Computed values

1. orthorhombic ordered Sn₀.₅Si₀.₁₂₅Ge₀.₃₇₅ (Pmm2, #25), neutral tin vacancy (VSn) (site 4 of 4), 32-atom supercell: revTPSS density of states within about 0.4 eV of the Fermi level 0.228 states/eV per atom
2. CdTiO3 (Pmc21), neutral O vacancy (site 3 of 4), 40-atom cell: r2SCAN+D3(BJ)-ATM theoretical widest gap near the Fermi level 1.412 eV, theoretical gap between filled and empty levels 0.848 eV; vs measured: undoped CdTiO3 (Pnma): band gap 2.8 eV (powder, diffuse reflectance)
3. potassium vanadium bromide (K₂VBr₆), (111) slab, ~12 Å thick, indexed on the ordered crystal's axes, outermost K replaced by Cs: HSE12s largest spin moment on one atom 1.102 μB
4. cubic V-Ru compound V₃Ru (Fm-3m, #225), neutral vanadium vacancy (Vac_V) (next to 4 Ru and 4 V), 32-atom supercell: MS0 density of states within about 0.4 eV of the Fermi level 0.806 states/eV per atom
5. orthorhombic Mn-Co-Pt compound Mn₄CoPt₃ (Pmmm, #47): r²SCAN magnetic moment 2.30 μB per atom
6. Ti4Rh2Pt2CuAg3Al4 (I-42m): r²SCAN density 8.831 g/cm³, mean distance to the nearest neighbour 2.663 Å, lattice constant a 6.230 Å, lattice constant c 12.43 Å, mean distance from Cu to its 8 nearest neighbours 2.646 Å, mean distance from Ag to its 8 nearest neighbours 2.712 Å
7. monoclinic Ca-Pd-Au compound Ca₃Pd₈Au (Cm, #8): PBEsol density of states within about 0.4 eV of the Fermi level 0.560 states/eV per atom
8. D022 TaPd3 (I4/mmm), Y substituting for Pd (site 2 of 2), 1 in 27: vdW-DF3-opt1 density of states within about 0.4 eV of the Fermi level 0.536 states/eV per atom
9. cubic ordered Nb₃Se₀.₂₅S₀.₇₅ (Fm-3, #202): SevenNet-l3i5 (machine-learned potential) shear modulus (Hill average) 51.75 GPa, Young's modulus (Hill average) 142.4 GPa, highest zone-centre vibration of the computed cell 240.1 cm⁻¹, Poisson's ratio (Hill average) 0.376, longitudinal speed of sound in a polycrystal 5.681 km/s, transverse speed of sound in a polycrystal 2.534 km/s
10. (11-20) trigonal Sc₃HfC₂Sb₂ surface (P3m1, #156), 5.1 Å slab: r²SCAN mean distance to the nearest neighbour 2.338 Å, distance between the film's outermost nuclei 4.223 Å, shortest distance between two atoms 2.091 Å
11. fluorite-type MgF₂: HSE06 hole mass (harmonic mean over directions) 1.887 m_e
12. rhombohedral lanthanum phosphide (La₃P₂) (R-3m, #166), neutral phosphorus vacancy (VP), 35-atom supercell: PBEsol density of states within about 0.4 eV of the Fermi level 1.049 states/eV per atom